First-principles data

[DFT-LDA] WCrN2 (space group P-6m2, hexagonal): density of states within about 0.2 eV of the Fermi energy = 0.794 states/eV per atom, mean magnitude of the group velocity on the Fermi surface = 3.447 10⁵ m/s, highest spin moment of any atom = 0.000 μ_B
[DFT (PBE)] SnTiSr2O6 (space group I4/m, tetragonal), -1.2% biaxial strain parallel to (001): energy difference ΔE with respect to the unstrained lattice = 3.424 meV per atom, avg. in-plane stress (+ = tension) = -3.357 GPa
[non-SCC DFTB (tight binding)] β-tridymite SiO2 (space group P63/mmc, hexagonal), +1.5% shear, axes [1-100] and [11-20]: energy difference ΔE with respect to the unstrained lattice = 0.597 meV per atom, shear stress = 0.787 GPa
[SCAN] VTaN2 (space group P4/mmm, tetragonal) (remark: doubtful): density of states within about 0.2 eV of the Fermi energy = 0.670 states/eV per atom
[DFT (PBEsol)] WTe2, sheet, +2% uniaxial strain in its plane, at right angles to a shortest lattice vector: cell parameter a = 3.397 Å, unit-cell parameter b = 6.365 Å, average nearest-neighbor distance = 2.727 Å, vertical distance between the top and bottom atoms = 4.141 Å, minimum first-shell coordination distance d_min of W = 2.686 Å, longest center-to-vertex distance in the W coordination polyhedron = 2.850 Å
[DFT-LDA] PdZn3Mn4 (space group Im-3m, cubic): density of states within about 0.4 eV of the Fermi energy = 0.782 states/eV per atom, highest spin moment of any atom = 2.944 μ_B
[DFT (PBEsol)] NbFeO4 (space group F222, orthorhombic): highest spin moment of any atom = 3.722 μ_B
[r2SCAN meta-GGA] HgScC2 (space group P4/nmm, tetragonal): density of states within about 0.2 eV of the Fermi energy = 0.391 states/eV per atom
[optB86b-vdW] ScSbSe3, two-dimensional structure: theoretical Eg^dir = 1.398 eV
[DFT (PBE)] CdCsClI2 (space group Pmmm, orthorhombic), -1% biaxial strain parallel to (010): atomic volume = 39 Å3/atom
[DFT (PBEsol)] NbBiZn2N4 (space group Pm, monoclinic), (010) in-plane biaxial strain of +1.5%, no out-of-plane cell relaxation: energy difference ΔE with respect to the unstrained lattice = 4.705 meV per atom, avg. in-plane stress (+ = tension) = 3.996 GPa
[DFT (PBEsol)] TiZrHfN3 (space group Imm2, orthorhombic), ε_[100] = +0.75%, uniaxial: density of states within about 0.2 eV of the Fermi energy = 0.374 states/eV per atom, energy difference ΔE with respect to the unstrained lattice = 0.726 meV per atom, uniaxial stress σ (positive in tension) = 2.892 GPa
[DFT (PBE)] MnCo3 (space group Pm-3m, cubic), (001) in-plane biaxial strain of +1%, no out-of-plane cell relaxation (remark: doubtful): density of states within about 0.2 eV of the Fermi energy = 2.109 states/eV per atom, mean magnitude of the group velocity on the Fermi surface = 2.018 10⁵ m/s, energy difference ΔE with respect to the unstrained lattice = 3.847 meV per atom, avg. in-plane stress (+ = tension) = 5.667 GPa
[vdW-DF] beta-Si3N4, P63/m symmetry prior to optimization: atomic volume = 11 Å3/atom; vs expt.: volume 10.40 Å³/atom (295 K, diffraction)
[DFT (PBE)] MnGeO3 ilmenite: atomic volume = 11 Å3/atom; vs expt.: MnGeO3 (Pbca): volume 12.20 Å³/atom (diffraction)
[PBE+U] Rh9Eu2B6 (space group P6/mmm, hexagonal): formation enthalpy = -0.5 eV/atom